- Co3Ni4 (I4/mmm), Zn substituting for Co (next to 4 Co and 8 Ni), 6.67% Zn: r2SCAN lattice constant a 2.471 Å, lattice constant c 24.45 Å, mean distance from the doped site to its 12 nearest neighbours 2.504 Å, change in volume per atom 0.600 %
- tetragonal Mn4Al13Si4 (I-4m2, #119): r2SCAN lattice constant a 7.584 Å, lattice constant c 10.73 Å
- orthorhombic Ti2Mo3Si3 (Ibam, #72): r2SCAN lattice constant a 9.672 Å, lattice constant b 9.718 Å, lattice constant c 4.937 Å, density 6.697 g/cm³, mean distance to the nearest neighbour 2.535 Å, shortest distance between two atoms 2.469 Å
- rhombohedral Sr4SnO6 (R-3c, #167), Sb-for-Sn substitution (SbSn), 1 out of 4: r2SCAN lattice constant a 9.922 Å, lattice constant c 12.07 Å, mean distance from the doped site to its 6 nearest neighbours 2.158 Å, change in volume per atom 0.805 %
- monoclinic Zr6MoAg (C2/m, #12), Pb-for-Mo substitution (PbMo), 1 out of 4: r2SCAN lattice constant a 6.712 Å, lattice constant b 6.698 Å, lattice constant c 8.379 Å, mean distance from the doped site to its 8 nearest neighbours 3.056 Å, change in volume per atom 1.942 %
- tetragonal ScMnFe2C (P4/mmm, #123): PBEsol (remark: doubtful) lattice constant a 3.825 Å, lattice constant c 3.817 Å, density 6.649 g/cm³, mean distance to the nearest neighbour 2.069 Å
- tetragonal In4Sb3Se (I-42m, #121), W-for-Sb substitution (WSb) (site 2 of 2), 1 out of 12: r2SCAN lattice constant a 6.515 Å, lattice constant c 12.92 Å, mean distance from the doped site to its 4 nearest neighbours 2.640 Å, change in volume per atom -2.306 %
- trigonal CoAl6Si2 (P31m, #157), Ni-for-Si substitution (NiSi), 1 out of 12: r2SCAN lattice constant a 6.560 Å, lattice constant c 3.630 Å, mean distance from the doped site to its 9 nearest neighbours 2.484 Å, change in volume per atom -0.413 %
- monoclinic Cu5Se2O (P21/m, #11): PBEsol lattice constant a 3.838 Å, lattice constant b 11.51 Å, lattice constant c 6.095 Å
- Hg3SSeTe (Imm2): r2SCAN lattice constant a 4.409 Å, lattice constant b 4.409 Å, lattice constant c 18.66 Å
- orthorhombic Ca5Ge3H (Fmmm, #69), Si-for-Ge substitution (SiGe) (9-fold site), 1 out of 12: r2SCAN lattice constant a 10.90 Å, lattice constant b 10.92 Å, lattice constant c 14.44 Å, mean distance from the doped site to its nearest neighbour 2.470 Å, change in volume per atom -0.127 %
- PtSnNb2S8, 2D form: r2SCAN lattice constant a 3.515 Å, lattice constant b 12.30 Å, height between the outermost atoms 3.164 Å
- 1T-platinum disulfide: r²SCAN+rVV10 lattice constant a 3.553 Å, lattice constant c 5.118 Å; vs experiment: a = 3.55, c = 5.03 Å (CdI2 type (C6))
- tetragonal MgRuAs (P4/nmm, #129), Co-for-Ru substitution (CoRu), 1 out of 8: r2SCAN lattice constant a 4.105 Å, lattice constant c 5.961 Å, mean distance from the doped site to its 12 nearest neighbours 2.689 Å, change in volume per atom -1.382 %
- tetragonal VRhNiZn (P4mm, #99): r2SCAN lattice constant a 2.731 Å, lattice constant c 6.750 Å, density 9.169 g/cm³, mean distance to the nearest neighbour 2.533 Å, shortest distance between two atoms 2.511 Å
- tetragonal silver indium selenide, Na-for-Ag substitution (NaAg), 1 out of 8: r2SCAN lattice constant a 6.197 Å, lattice constant c 11.82 Å, mean distance from the doped site to its 4 nearest neighbours 2.773 Å, change in volume per atom 1.002 %
- rhombohedral hexalithium uranate (Li6UO6) (R-3m, #166), F-for-O substitution (FO), 1 out of 24: PBEsol lattice constant a 8.366 Å, lattice constant c 7.372 Å, mean distance from the doped site to its 5 nearest neighbours 2.072 Å, change in volume per atom 0.671 %
- CuAlTe2 (I-42d), Re substituting for Al, 1 in 8: r2SCAN lattice constant a 6.050 Å, lattice constant c 11.94 Å, mean distance from the doped site to its 4 nearest neighbours 2.589 Å, change in volume per atom -0.429 %
- orthorhombic ordered Ge0.2Si0.8O2 (F222, #22): HSE06 lattice constant a 10.17 Å, lattice constant b 10.17 Å, lattice constant c 12.54 Å
- cubic Rb2NaTlF6 (Fm-3m, #225), Sn-for-Tl substitution (SnTl), 1 out of 4: r2SCAN lattice constant a 8.825 Å, mean distance from the doped site to its 6 nearest neighbours 1.980 Å, change in volume per atom 1.040 %
- rhombohedral calcium uranate: r2SCAN lattice constant a 3.874 Å, lattice constant c 17.62 Å, density 7.443 g/cm³, mean distance to the nearest neighbour 2.151 Å, mean distance from Ca to its 8 nearest neighbours 2.432 Å; vs experiment: a = 3.878, c = 17.564 Å, density = 7.45 g/cm³
- cubic Nb6FeSn (Pm-3, #200): PBEsol lattice constant a 5.141 Å
- IrWO5 (Amm2), N substituting for O (next to 2 Ir and 1 W), 1 in 20: r2SCAN lattice constant a 3.760 Å, lattice constant b 3.919 Å, lattice constant c 12.35 Å, mean distance from the doped site to its 3 nearest neighbours 1.954 Å, change in volume per atom -0.002 %
- rhombohedral YScCS (R3m, #160), N-for-C substitution (NC), 1 out of 13: r2SCAN lattice constant a 3.584 Å, lattice constant c 18.36 Å, mean distance from the doped site to its 6 nearest neighbours 2.440 Å, change in volume per atom -0.618 %